Pb2SSe (space group P4/mmm), +1.2% biaxial strain in the (110) plane | PBEsol+SOC | V/N 27.5 Å³/atom
InAuSeTe (space group R3m) | MACE-MPA-0 (machine-learned potential) | V/N 32.9 Å³/atom
MoSi2C3 (space group Imm2), -0.75% uniaxial strain along [100] | DFT (PBE) | V/N 11.3 Å³/atom
InGaAs2 (space group Cm), +0.8% uniaxial strain along [010] | DFT-LDA | V/N 24.9 Å³/atom
alpha-Al2O3, -2.4% biaxial strain in the (0001) plane | DFT-LDA | V/N 8.1 Å³/atom; vs lab value: unstrained Al2O3 (R-3c): volume = 8.47 Å³/atom (diffraction)
potassium cobalt oxide (KCoO2) (space group I-4), -1.5% biaxial strain in the (001) plane | PET-OMat-S (machine-learned potential) | V/N 15.7 Å³/atom; vs lab value: unstrained KCoO2 (P4/nmm): volume = 14.36 Å³/atom (diffraction)
hafnium zirconium nitride (HfZrN2) (space group Pmmn), +1% biaxial strain in the (001) plane | DFT (PBEsol) | V/N 11.8 Å³/atom
magnesium zinc oxide (MgZn2O3) (space group Cm), +0.8% biaxial strain in the (001) plane | PET-OMat-S (machine-learned potential) | V/N 12.4 Å³/atom
Sb4Se3Te3 (space group Pm) | PET-OMAD-S+D3(BJ) (machine-learned potential) | V/N 27.2 Å³/atom
MgBaTe2O7 (space group Ama2) | SevenNet-0+D3(BJ) (machine-learned potential) | V/N 14.3 Å³/atom; vs lab value: volume = 14.04 Å³/atom (296 K, diffraction)
GeBi3SbSe7 (space group P3m1) | rVV10 | V/N 28.5 Å³/atom
copper indium gallium sulfide (Cu2InGaS4) (space group I-4) | MACE-MPA-0 (machine-learned potential) | V/N 20.5 Å³/atom
AlGaBiInSb4 (space group Aem2), -2% biaxial strain in the (100) plane | PET-OMat-S (machine-learned potential) | V/N 34.8 Å³/atom
stannite-type SnCdCu2Te4 | DFT (PBE) | V/N 31.9 Å³/atom
TaZrCN (space group R3m) | DFT (PBE) | V/N 11.8 Å³/atom
YLuO3 (space group P3m1), +1.2% biaxial strain in the (0001) plane | PET-OMAD-S (machine-learned potential) | V/N 13.4 Å³/atom
Li3Cd intermetallic (space group Fm-3m), +0.75% uniaxial strain along [111] | DFT-LDA | V/N 16.4 Å³/atom
B2 RuTi (space group Pm-3m), -2.4% biaxial strain in the (001) plane | DFT (PBE) | V/N 14.1 Å³/atom; vs lab value: unstrained RuTi (Pm-3m): volume = 14.47 Å³/atom (diffraction)
PtSi (space group P213) | DFT (PBEsol) | V/N 14.8 Å³/atom; vs lab value: PtSi (Pnma): volume = 14.95 Å³/atom (diffraction)
Mo4IrPt2Ag intermetallic (space group Pmm2), +0.75% biaxial strain in the (001) plane | MACE-MPA-0 (machine-learned potential) | V/N 15.6 Å³/atom
Fe (space group Fm-3m) | optB88-vdW (remark: doubtful) | V/N 10.2 Å³/atom; vs lab value: volume = 11.58 Å³/atom (diffraction)
Be12Pt (space group I4/mmm), +0.75% uniaxial strain along [001] | DFT (PBE) | V/N 8.5 Å³/atom
MoSeTe (space group P3m1) | rev-vdW-DF2 | V/N 23.0 Å³/atom
potassium tin arsenide (KSnAs) (space group P63mc) | PET-OMat-S (machine-learned potential) | V/N 32.8 Å³/atom; vs lab value: volume = 31.21 Å³/atom (diffraction)